Calculated properties

Ti2PtS4Se2 (C2/m) by DFT (r2SCAN) => theoretical Eg (direct) 0.401 eV
Ba2GaVO6 (Fm-3m), on the lattice of Ba2GaTaO6 by hybrid DFT (HSE06) => theoretical Eg (direct) 2.756 eV
ordered Hg0.8Zn0.2S (I-4m2), at the lattice parameters of Cd4ZnS5 by hybrid DFT (HSE06) => theoretical Eg (direct) 0.838 eV
RbMgCuSe2 (Cmme) by DFT-LDA => theoretical Eg (direct) 1.784 eV
SrBiPO6 (P312), on the lattice of BaBiPO6 by hybrid DFT (HSE06) => theoretical Eg (direct) 2.936 eV
ordered CdSe0.5Te0.5 (I-42d) by hybrid DFT (HSE06) => theoretical Eg (direct) 1.421 eV
Li2O (Fm-3m), -1.5% equibiaxial strain in (110) by MN15-L => theoretical Eg (direct) 5.934 eV
In6PSb5 (C222), at 2 GPa by hybrid DFT (HSE06) => theoretical Eg (direct) 0.574 eV
GaAl2BSb4 (Pm) by DD-r²SCANH => theoretical Eg (direct) 0.905 eV
SrCuSeF (P4/nmm), under uniaxial strain of +1% in the [110] direction by hybrid DFT (HSE06) => theoretical Eg (direct) 2.402 eV, strain energy 0.357 meV per atom, longitudinal stress in uniaxial tension (+) or compression (−) 0.617 GPa; vs expt.: SrCuSeF (P4/nmm): band gap 2.8 eV (film, UV-vis-NIR optical transmission)
KTaP2 (I-42d) by HISS => theoretical Eg (direct) 1.419 eV
Sr2ZnO2Br2 (C2/m), -0.5% biaxial strain in the (100) plane by hybrid DFT (HSE06) => theoretical Eg (direct) 5.183 eV